HSE06 run on WPt (P4/nmm) finished: volume = 15.4 Å³ per atom
MACE-MPA-0 (machine-learned potential) run on ordered Ta1.5Nb0.5Ni (Amm2) finished: volume = 15.7 Å³ per atom
HSE06 run on zinc orthovanadate (Zn3V2O8) (P-1) finished: volume = 12.6 Å³ per atom
PET-OMAD-S+D3(BJ) (machine-learned potential) run on PSeCl (R3m) finished: volume = 20.6 Å³ per atom
PBEsol+D3(BJ)-ATM run on Cu2ZnBr4 (P-42m), under 4.5 GPa finished: volume = 21.0 Å³ per atom
PBEsol run on platinum ditelluride (PtTe2) (P-3m1), +0.5% strain applied along the [11-20] axis finished: volume = 24.3 Å³ per atom [experiment: unstrained PtTe2 (P-3m1): volume 24.43 Å³/atom (diffraction)]
r2SCAN+rVV10 run on Mo2RhNi (Pmmm) finished: volume = 13.7 Å³ per atom
BEEF-vdW run on La2PdIrIn4 (Amm2) finished: volume = 24.5 Å³ per atom
PBEsol run on sodium chloride (NaCl) (P6_3/mmc) finished: volume = 26.9 Å³ per atom [experiment: NaCl (Fm-3m): volume 22.42 Å³/atom (295 K, diffraction)]
LDA run on zinc telluride (ZnTe) finished: volume = 27.7 Å³ per atom [experiment: volume 28.22 Å³/atom (diffraction)]
PET-OMat-S+D3(BJ) (machine-learned potential) run on 3R-MoSSe (R3m), -1.5% biaxial strain in the (0001) plane finished: volume = 18.1 Å³ per atom
r2SCAN run on Sn4P5N3 (R3) finished: volume = 17.0 Å³ per atom
BEEF-vdW run on RbKPb2S3 (Cm) finished: volume = 35.2 Å³ per atom
r2SCAN run on zinc metagermanate (ZnGeO3) (Amm2), +2% strain applied along the [010] axis finished: volume = 14.3 Å³ per atom
PBEsol run on ordered In0.25Al0.75Sb0.5As0.5 (Cm), +1.6% biaxial strain parallel to (010) finished: volume = 27.7 Å³ per atom
r2SCAN+rVV10 run on Nb3In (P4/mmm) finished: volume = 18.7 Å³ per atom [experiment: Nb3In (Pm-3n): volume 18.64 Å³/atom (diffraction)]
GFN1-xTB (tight binding) run on Ge3Sn6C (R3m), at 3 GPa finished: volume = 24.8 Å³ per atom
r2SCAN run on GdTaO4 (P2/c), +2% biaxial strain in the (001) plane finished: volume = 13.0 Å³ per atom [experiment: unstrained GdTaO4 (P2/c): volume 12.61 Å³/atom (diffraction)]
r2SCAN run on Ni2AuIn (P4/mmm) finished: volume = 14.4 Å³ per atom
PBEsol run on ordered Hf0.25Zr0.75O2 (Pm) finished: volume = 9.9 Å³ per atom
HSE12s run on NbMnRuIr (F-43m), -0.5% biaxial strain parallel to (111) finished: volume = 14.9 Å³ per atom
PBEsol run on Cd4TeO3 (P-43m) finished: volume = 19.5 Å³ per atom
PBEsol run on Al2SSe2 (Cc) finished: volume = 23.6 Å³ per atom
PET-OMat-S+D3(BJ) (machine-learned potential) run on Cs2AgSb (Cmcm) finished: volume = 41.0 Å³ per atom
AM05 run on Pt2AlGaGe2 (P-4m2) finished: volume = 17.4 Å³ per atom
r2SCAN run on Ti2NbWAl2 (I4mm) finished: volume = 16.3 Å³ per atom
HSE06 run on YAl3O6 (R3) finished: volume = 9.6 Å³ per atom
r2SCAN-L run on MgSc2Au (Fm-3m) finished: volume = 20.5 Å³ per atom
HSE06 run on Al4NAsSb2 (R3m) finished: volume = 22.6 Å³ per atom
SevenNet-0 (machine-learned potential) run on ordered Ta0.75Nb0.25CoGe (P-43m) finished: volume = 15.9 Å³ per atom
r2SCAN run on kesterite Cu2ZnSnSe4 (I-4), -2% uniaxial strain along [001] finished: volume = 23.0 Å³ per atom [experiment: unstrained Cu2ZnSnSe4 (I-42m): volume 22.93 Å³/atom (diffraction)]
r2SCAN run on LiBeP (P-6m2) finished: volume = 12.5 Å³ per atom [experiment: LiBeP (P4/nmm): volume 13.15 Å³/atom (diffraction)]